Calculated properties

Task: estimate the linear response in r2SCAN result for Re₂OsSi₂ in I4/mmm, no. 139.
Answer: electron-phonon coupling λ in r2SCAN 0.41

Task: estimate the r2SCAN+rVV10 result for Cs₄Cu₃Cd₅Sb₁₅ in R3, no. 146 (remark: without LO-TO splitting).
Answer: top optical phonon 198 cm⁻¹

Q: What does r2SCAN+rVV10 give for magnesium nitride chloride in R3̄m, no. 166 (remark: or more)?
A: The hole mass in the heaviest direction is 50 mₑ.

Task: estimate the DFT-r2SCAN result for Pd₂AgH₂ in I4/mmm, no. 139.
Answer: energy of formation -0.07 eV per atom

Task: estimate the DFT-r2SCAN result for Sc₂TcSi in Fm3̄m, no. 225.
Answer: volume 16.9 Å³ per atom

Q: What does r2SCAN+rVV10 give for Ba₂GeS₄ in Pnma, no. 62?
A: The lowest optical vibration at Γ is 26 cm⁻¹, the highest vibration at Γ, with the longitudinal shift is 441 cm⁻¹ and the mean frequency of the polar vibrations is 70 cm⁻¹.

Task: estimate the r2SCAN+rVV10 result for CdZnSb4 in F222 (remark: without LO-TO splitting).
Answer: top optical phonon 179 cm⁻¹

Q: What does a learned potential, on a structure that the potential relaxed and DFT didn't give for IrAl₂ in Cmcm, no. 63?
A: The volume by a learned potential, on a structure that it relaxed and DFT didn't is 14.88 Å³ per atom, the formation energy by a learned potential, on a structure that it relaxed and DFT didn't is -0.661 eV per atom and the energy above rivals by a learned potential, on a structure that it relaxed and DFT didn't is 182 meV per atom.

Task: estimate the DFT-PBEsol result for SrBe₂Ge₂ in I4/mmm, no. 139.
Answer: net moment 0.00 μB per atom

Task: estimate the DFT-r2SCAN result for Rb₂SrHfO₄ in I4̄, no. 82.
Answer: density 4.72 g/cm³ and cohesive energy 5.31 eV/atom

Task: estimate the DFT-r2SCAN result for SrCa7Pd2 in Fm-3m.
Answer: net moment 0.00 μB per atom

Task: estimate the an optimally tuned hybrid (PBE-based) result for lanthanum oxytelluride in I4/mmm, no. 139.
Answer: tuned share of exact exchange at short range 32.2 % and spread of the Wannier function that it's tuned on 3.34 Å²

Task: estimate the DFT-r2SCAN result for La₅ThIn₂ in I4/mmm, no. 139.
Answer: energy of formation -0.34 eV per atom

Q: What does r2SCAN+rVV10 give for AgHg2AsI2 in I-42d?
A: The mean electron mass is 0.11 electron masses.

Task: estimate the r2SCAN, for the best-conducting or the mean polarisation result for Sc₂Sn₇ in Immm, no. 71.
Answer: energy of the lowest plasmon for the best-conducting or the mean polarisation 14.93 eV

Q: What does an independent-particle absorption spectrum (r2SCAN+rVV10, shifted to HSE06's gap) give for ordered GeI₀.₅Cl₁.₅ in P2₁/m, no. 11?
A: The birefringence at 589 nm is 0.380, the refractive index at 589 nm is 2.40 and the computed height of the onset of absorption above the band gap is 0.21 eV.

Task: estimate the DFT-HSE06 result for potassium niobium oxide in R3m, no. 160.
Answer: computed band gap 3.94 eV

Task: estimate the r2SCAN+rVV10 result for FrGeCl₃ in Cmc2₁, no. 36.
Answer: mean energy of the longitudinal polar phonons 24 meV and static permittivity behind the polarons 10.0

Q: What does r2SCAN, for the best-conducting or the mean polarisation give for SrOsO₃ in Pnma, no. 62?
A: The energy of the lowest plasmon for the best-conducting or the mean polarisation is 1.47 eV.

Q: What does Boltzmann equation in r2SCAN+rVV10 give for Pd3P2S8 in P-3m1?
A: The mean lattice thermal conductivity at 300 K by the Boltzmann equation in r2SCAN is 2.79 W/(m K).

Q: What does DFT-PBEsol give for Pd₂Al₃Ge₄ in I4/mmm, no. 139?
A: The energy of formation is -0.27 eV per atom.

Task: estimate the PBEsol, at 300 K with vibrations result for ErAg2In in Fm-3m.
Answer: volume at 300 K with vibrations by PBEsol 20.23 Å³ per atom
Experiment gives it a volume of 20.37 Å³/atom (diffraction).

Q: What does DFT-HSE06 give for baddeleyite-type tantalum oxide nitride?
A: The computed least direct gap is 3.37 eV.
As measured, TaON (P21/c) has a smallest direct gap of 2.67 eV (powder, optical).

Task: estimate the r2SCAN with independent particles and G0W0's gap, at long wavelengths result for anatase (titania).
Answer: long-wave birefringence by independent particles 0.039 and long-wave refractive index by independent particles 2.29
When it is measured, the size of the birefringence is 0.073 (anatase, at 589 nm) and the refractive index is 2.554 (anatase, at 589 nm).

Task: estimate the DFT-r2SCAN result for TiCuAl2 in P4/mmm.
Answer: spin polarisation of the current, negative for the minority spin 0.0 %, lowest plasma frequency of any direction 4.30 eV, highest plasma frequency of any direction 5.19 eV, mean product of resistivity and mean free path 13.2 10⁻¹⁶ Ω m², resistivity times mean free path, along the best axis 10.0 10⁻¹⁶ Ω m² and resistivity times mean free path, along the worst axis 15.6 10⁻¹⁶ Ω m²

Q: What does r2SCAN+rVV10 give for CsRbI₃ in Cm, no. 8?
A: The density is 3.89 g/cm³, the energy above competing phases is 85 meV/atom, the cohesive energy is 2.54 eV/atom and the states at Fermi level is 0.09 per eV per atom.

Q: What does DFT-r2SCAN give for ordered LiMgHg₀.₅Cd₂.₅ in P2₁/m, no. 11?
A: The energy of formation is -0.20 eV per atom.

Q: What does DFT-r2SCAN give for Pb₃TeO₄I₂ in Amm2, no. 38?
A: The volume is 22.8 Å³ per atom.

Q: What does DFT-HSE06 give for Ag₂BiI₅ in I4/m, no. 87?
A: The computed band gap is 1.07 eV.
In experiments on Ag2BiI5 (alloy, R-3m), the band gap is 1.82 eV (film, UV-vis absorption).

Task: estimate the DFT-PBE result for Ra2Pd2Ag in Immm.
Answer: net moment 0.00 μB per atom

Q: What does linear response in PBEsol give for CaAcRh₄ in F4̄3m, no. 216?
A: The electron-phonon coupling λ is 0.49.

Q: What does r2SCAN+rVV10 give for Li₂SbAsTe₄ in R3̄m, no. 166?
A: The density is 5.62 g/cm³, the energy above competing phases is 45 meV/atom and the cohesive energy is 2.83 eV/atom.